Computed values

Measurements on NV (Fm-3m) find a shear modulus of 142 GPa (NaCl type) and a Young's modulus of 357 GPa (NaCl type). Measurements on NV (Fm-3m) find a Poisson's ratio of 0.256 (film, VRH average of measured elastic constants) and a C11 of 533 GPa (film, line-focus acoustic microscopy). Measurements on NV (cubic, Fm-3m) find a C12 of 121 GPa (epitaxial single-crystal film on MgO(001), 1.2 um thick, SAW velocity directional variation). Within vdW-DF3-opt2, rock-salt NV in #225 is found to have a G_iso of 165 GPa, an aggregate Young's modulus of 424 GPa, a Poisson coefficient ν in the isotropic approximation of 0.288, a C11 of 656 GPa, a C12 of 171 GPa and a C13 of 171 GPa. Within DFT-r2SCAN, H2O2Sr in #62 is found to have an atomic volume of 12 A^3/atom. In experiments on IK (Fm-3m), the zone-centre TO phonon is 101 cm⁻¹ (table mostly at 300 K). IK in #225 was studied in BEEF-vdW, where its zone-center TO phonon frequency equals 93.5 1/cm. MnBr2 in P-3m1 was studied in revPBE+D3 (remark: D3 may have made this false; in its own antiferromagnetic order), where its magnetic moment equals 0.0 μB per atom. Within revPBE+D3, Ce6S17Si4 in #2 is found to have a length of lattice vector a of 8.810 Å, a b of 9.855 Å, a unit-cell edge length c of 14.077 Å, an α of 82.01 degrees, a lattice angle β of 87.13 degrees and a γ of 89.79 degrees. Measurements on F3KNi (Pm-3m) find a = 4.01 Å. Within DFT-PBE, cubic perovskite F3KNi is found to have a length of lattice vector a of 4.060 Å. In the lab, ClLi (Fm-3m) shows a bulk modulus of 31.5 GPa (NaCl type, mean cation polyhedral modulus, equals crystal's by symmetry). rock-salt ClLi in #225 was studied in vdW-DF3-opt2, where its bulk modulus K equals 36 GPa. Measurements on CuS2Sb (Pnma) find a = 6.021, b = 3.802, c = 14.501 Å (orthorhombic chalcostibite, powder XRD, on the paper's own axes). Within optB88-vdW, chalcostibite CuS2Sb is found to have a length of lattice vector a of 6.138 Å, a b of 3.833 Å and a unit-cell edge length c of 14.550 Å.